DFT results

Formula  Space group  System  measured  Method  Remark  Result
ordered Hf0.25Ti1.75N  Imm2  -  -  PBEsol  -  density of states N(E) averaged over approximately E_F ± 0.4 eV 0.499 states/eV per atom
rutile TiO2  P42/mnm  +0.75% biaxial strain in the (001) plane  unstrained TiO2 (rutile, P42/mnm): a = 4.58, c = 2.95 Å, density = 4.25 g/cm³  PBEsol  -  a-axis lattice constant 4.626 Å; length of lattice vector c 2.925 Å; ρ 4.238 g/cm³; average distance from each atom to its closest neighbor 1.942 Å; min. Ti–1NN distance 1.942 Å; maximum distance from Ti to its first-shell neighbors 1.994 Å
KI  Fm-3m  -  volume = 43.78 Å³/atom (diffraction)  PET-OMAD-S (machine-learned potential)  -  volume per atom 43 A^3/atom
ordered HfS0.25Se1.75  Cm  -  -  PBE  doubtful: the gap is so narrow that the bands may be inverted  conduction-band effective mass 0.42 m_e
ordered Ga1.5Al0.5O3  Cm  +4.5% shear strain between [100] and [010]  Ga1.5Al0.5O3 (alloy, monoclinic beta, C2/m): band gap = 5.15 eV (film, XPS energy loss onset)  WC  -  theoretical E_g^dir 2.383 eV
MgZrF6  Fm-3m  at 5 GPa  -  PBE  -  softest optical mode frequency at q = 0 (negative if unstable) -78.56 1/cm; average electronic part of the relative permittivity 2.025
ordered In0.5Ga0.5N  Cm  -1.5% biaxial strain in the (010) plane  -  GFN1-xTB (tight binding)  -  strain energy 3.427 meV per atom; mean in-plane stress σ_∥ (positive = tensile) -2.470 GPa
ordered Mg0.5Cd0.5S0.5Te0.5  R3m  +1% biaxial strain in the (11-20) plane, other dimensions held  -  CHGNet 0.3.0 (machine-learned potential)  -  strain energy 2.121 meV per atom; mean in-plane stress σ_∥ (positive = tensile) 1.041 GPa
Sc  R-3m  -  Sc (phase not stated): band gap = 0 eV (metallic, no gap)  PBEsol  -  theoretical bandgap energy 0.0 eV
ordered Si0.5Ge0.5  P3m1  +2% uniaxial strain along [0001], other dimensions held  -  PET-OMAD-S (machine-learned potential)  -  strain energy 3.936 meV per atom; σ (uniaxial, tension positive) 2.893 GPa
TaHfPb2O6  P4/mmm  -  -  PBEsol  -  density of states N(E) averaged over approximately E_F ± 0.2 eV 0.327 states/eV per atom
β-quartz GeO2  P6222  -  -  MACE-MPA-0 (machine-learned potential)  -  relative energy E_rel (reference: C2/c structure) 32.59 meV per atom